Simulation summary

Formula & Symmetry & Case & Theory & Remark & Result & lab value \\
\hline
PbCd$_{2}$SeTe$_{2}$ & Cm & - & HSE & - & calculated smallest direct gap 2.164 eV & - \\
Te$_{2}$As$_{2}$Se & - & Sc-on-Te substitution in a sheet, on 1 of 24 sublattice sites & HSE & doubtful & electron affinity 4.9 eV & - \\
Pd$_{4}$Bi$_{4}$TeSe$_{3}$ & R3 & - & GGA-PBEsol & - & calculated band gap 0.0 eV & - \\
LaPt$_{4}$Al$_{3}$ & C2/m & - & mBEEF & - & reflectance at 589 nm 65.20 %; refractive index at 589 nm 2.107; extinction coefficient at 589 nm 3.816; refractive index at 193 nm 1.719; extinction coefficient at 193 nm 1.598 & - \\
BiAs3 & R-3m & - & HSE & doubtful: it includes the strain energy of another functional's geometry & energy of formation 0.0 eV per atom & - \\
Ba2Sr4Te5S & P-1 & - & HSE & - & bulk modulus 34 GPa & - \\
NaLi$_{2}$Sb & Fm$\bar{3}$m & (110)-oriented surface, slab thickness = 7.2 Å & r²SCAN & - & surface energy 0.6 J/m² & - \\
LaPtGeSi & P2$_{1}$/m & Pb-on-Ge substitution, on 1 of 8 sublattice sites & r2SCAN+SOC & - & substitution energy 0.9 eV & - \\
stannite-type Cu2HgSnTe4 & - & I_{Te}, 1 out of 16 & r²SCAN & - & substitution energy 0.3 eV & - \\
MnTiF$_{6}$ & R$\bar{3}$ & neutral F vacancy defect, 32 atoms per supercell & DD-r2SCANH & - & calculated gap between filled and empty levels 2.568 eV; net spin moment of the cell 21 μB; largest spin moment on one atom 4.483 μB & - \\
Y$_{2}$CuAl$_{7}$ & P4mm & neutral antisite Al on the Y sublattice (next to 16 Al), 30 atoms per supercell & vdW-DF-cx & - & density of states within about 0.4 eV of the Fermi level 0.355 states/eV per atom & - \\
SrBiNO$_{5}$ & P1 & neutral O vacancy defect (site 6 of 6), 32 atoms per supercell & HSE & - & calculated widest gap near the Fermi level 3.502 eV; calculated gap between filled and empty levels 3.502 eV & - \\
Hf3Ti3Ge2Si & P-62m & (10-10) surface, 12.1 Å film & HSE & - & calculated band gap 0.0 eV & - \\
K$_{2}$PbSnAs$_{2}$ & P3m1 & (11$\bar{2}$0)-oriented surface, slab thickness = 8.4 Å & rev-vdW-DF2 & - & calculated smallest direct gap 0.656 eV & - \\
Au8Al & I4/mmm & (101) surface, 14.4 Å film & GGA-PBEsol & - & mean distance to the nearest neighbour 2.741 Å; distance between the film's outermost nuclei 12.99 Å; shortest distance between two atoms 2.608 Å & - \\
SrBeSbH & P3m1 & - & WC & - & calculated widest gap near the Fermi level 1.429 eV; calculated gap between filled and empty levels 1.429 eV & - \\
In2GaAlN4 & P-42m & neutral Ga vacancy, 32-atom cell, from the pure elements & r²SCAN & - & defect formation energy 7.3 eV & - \\
1T-NbS$_{2}$ & - & Ni-on-Nb substitution, on 1 of 9 sublattice sites & HSE06+D3(BJ) & - & substitution energy 2.9 eV & - \\
Rh$_{2}$MoO$_{6}$ & P4$_{2}$/mnm & neutral O vacancy defect (site 2 of 2), 36 atoms per supercell & r²SCAN & - & mean outward shift of the defect site's first shell of neighbours -0.089 Å; largest shift of a host atom 0.377 Å & - \\
Cs$_{4}$RbCuO$_{2}$Se & P4/mmm & - & r²SCAN & - & lattice constant a 5.899 Å; lattice constant c 9.097 Å & - \\
AgP$_{2}$BiSe$_{6}$ & R$\bar{3}$ & - & r2SCAN+D3(BJ) & - & volume 26 Å³ per atom & volume = 25.30 Å³/atom (293 K, diffraction) \\
2H ε-GaSe & - & In-on-Se substitution (site 2 of 2), on 1 of 16 sublattice sites & HSE06+D3(BJ) & doubtful & calculated widest gap near the Fermi level 0.300 eV & undoped GaSe (epsilon (2H) layered polytype, P-6m2): band gap = 1.95 eV (optical absorption) \\
B2 PdAl & - & Hg-on-Al substitution, on 1 of 16 sublattice sites & AM05 & - & density of states within about 0.4 eV of the Fermi level 0.329 states/eV per atom & - \\
ordered GeSe$_{0.75}$Te$_{0.25}$ & P2$_{1}$/m & two-dimensional structure, N = 2 layers & HSE12s & - & ionization potential 4.9 eV & - \\